According to HSE06, monoclinic Nd1 S6 Y3(001) [P21/m] (10.6 Å thick) (remark: doubtful) has a computed band gap of 2.47 eV.
According to PBEsol, monoclinic Co1 Ni2 Ru3 [Cm] has a volume of 11.9 Å³ per atom.
According to MACE-MPA-0+D3(BJ) (machine-learned potential), selenium incorporated on the oxygen sublattice (site 4 of 11) in triclinic Bi4 O11 Ta2 [P-1] (1-in-22 replacement) has a substitution energy of 3.34 eV.
According to PBEsol, a (001) film of Ta4Mo (about 8 Å thick ({100} on the underlying cubic axes), with V for the outermost Ta) has a density of states within about 0.2 eV of the Fermi level of 1.031 states/eV per atom.
According to PET-OMat-S (machine-learned potential), hexagonal Au1 Bi1(10-10) [P63/mmc] (4.0 Å thick) has a surface energy of 0.26 J/m².
According to PBEsol, neutral hydrogen at an interstitial site in tetragonal Ba1 N1 Pd1 [P42/mmc] (24-site supercell) has a density of states within about 0.4 eV of the Fermi level of 0.429 states/eV per atom.
At the r2SCAN level, iron incorporated on the cobalt sublattice in trigonal Ba1 Co2 F6 [P-31m] (1-in-6 replacement) shows a computed gap between filled and empty levels of 0.056 eV.
According to DD-r2SCANH, arsenic incorporated on the selenium sublattice in rhombohedral Ag3 Br1 Se3 Te1 [R3m] (1-in-12 replacement) (remark: doubtful) has a computed widest gap near the Fermi level of 1.286 eV.
At the r2SCAN level, iridium incorporated on the rhodium sublattice (next to 1 P) in tetragonal ordered RhNiAs0.5P0.5 [P4mm] (1-in-8 replacement) shows a lattice constant a of 3.541 Å, a lattice constant c of 5.981 Å, a mean distance from the doped site to its nearest neighbour of 2.247 Å and a change in volume per atom of 0.201 %.
According to HSE06, KCuS [Cmcm] has a computed band gap of 1.65 eV.
At the r2SCAN+rVV10 level, a 2D form of trigonal Si1 Sn1 Te3 [P-31m] (layer number N = 1) shows a cleavage energy of 0.31 J/m².
According to r2SCAN, rhombohedral Bi1 Lu1 O2 [R-3m] has a formation energy of -2.60 eV per atom.
According to r2SCAN, Y6Pt13Ga4 [Im-3m] has a lattice constant a of 9.497 Å. Experiment gives Y6Pt13Ga4 (Im-3m) a = 9.447 Å (293 K, diffraction).
According to r2SCAN+SOC, Zr2MoSi2 [P4/mbm] has a density of states within about 0.4 eV of the Fermi level of 0.368 states/eV per atom.
According to r2SCAN, Ge6C [R3m] has a lattice constant a of 3.818 Å and a lattice constant c of 65.69 Å.
According to r2SCAN+rVV10, tetragonal Hf3 Te2 [I4/mmm] has a density of states within about 0.4 eV of the Fermi level of 0.517 states/eV per atom.
According to r2SCAN, tellurium incorporated on the gallium sublattice in zinc-blende GaAs [F-43m] (1-in-27 replacement) has a lattice constant a of 5.709 Å, a mean distance from the doped site to its 4 nearest neighbours of 2.767 Å and a change in volume per atom of 2.283 %.
According to HSE06, the (101) surface of NaAlPo2 [I4/mcm] (10.7 Å film) (remark: doubtful: it includes the strain energy of another functional's geometry) has a surface energy of 0.35 J/m².
At the r2SCAN+rVV10 level, a neutral vacancy on the tantalum sublattice in tetragonal Cl5 Rb2 S1 Ta1 [I4mm] (36 atoms per supercell, pure elements as reference) shows a formation energy of 7.28 eV.
At the r2SCAN level, rhombohedral N1 Rh1 Ti2(11-20) [R-3m] (8.7 Å thick) shows a surface energy of 2.33 J/m².
According to PET-OMat-S (machine-learned potential), rhombohedral As1 P3 [R3] has an elastic constant C44 of 40.74 GPa, a Poisson's ratio (Hill average) of 0.225, a longitudinal speed of sound in a polycrystal of 4.598 km/s, a transverse speed of sound in a polycrystal of 2.740 km/s and an elastic Debye temperature of 329.5 K.
At the MACE-MPA-0 (machine-learned potential) level, a neutral S vacancy (site 1 of 7) in MgCd2Zn4S7 [Cm] (28-atom cell, from the pure elements) shows a formation energy of 3.76 eV.
According to PBEsol, hafnium incorporated on the scandium sublattice in trigonal Ag1 Au2 Ga2 Sc1 [P-3m1] (1-in-6 replacement) has a density of states within about 0.4 eV of the Fermi level of 0.444 states/eV per atom.
At the r2SCAN level, monoclinic Cu1 Ge1 O3(010) [P21/c] (6.8 Å thick) shows a largest spin moment on one atom of 0.652 μB.
At the PBEsol level, a neutral In vacancy (site 5 of 6) in In6AlAs2Sb5 [Cm] (42-atom cell) (remark: doubtful: it relaxed to a cell whose proportions differ from the given one's by over 8%) shows a computed gap between filled and empty levels of 0.000 eV.
At the r2SCAN level, Sc2MnPd9 [P4/mmm] shows a density of states within about 0.4 eV of the Fermi level of 0.709 states/eV per atom, a spin polarisation near the Fermi level of -2.52 % and a largest spin moment on one atom of 4.213 μB.
According to r2SCAN, monoclinic Co2 Mn2 Ni5 [C2/m] has a formation energy of -0.10 eV per atom.
According to HSE06, neutral scandium on the titanium site (site 1 of 2) in orthorhombic Sc1 Ti3 [Pmmn] (Ti-rich limit, 32-atom supercell) (remark: doubtful: it includes the strain energy of another functional's geometry) has a formation energy of 0.01 eV.
According to r2SCAN, lead incorporated on the silicon sublattice (4-fold site) in orthorhombic Cu4 La2 Si3 Zn1 [C222] (1-in-9 replacement) has a density of states within about 0.4 eV of the Fermi level of 0.400 states/eV per atom.
At the HSE06 level, a neutral native antimony interstitial in triclinic Rb1 S2 Sb1 [P-1] (32-site supercell) shows a computed widest gap near the Fermi level of 1.541 eV and a computed gap between filled and empty levels of 0.000 eV.
According to r2SCAN, antimony incorporated on the germanium sublattice in monoclinic ordered LiSn0.5Ge0.5S2 [Cm] (1-in-4 replacement) has a net spin moment of the cell of 1 μB and a largest spin moment on one atom of 0.226 μB.
At the HSE06 level, AuAgCuIn3 [C2/m] shows a density of states within about 0.4 eV of the Fermi level of 0.281 states/eV per atom.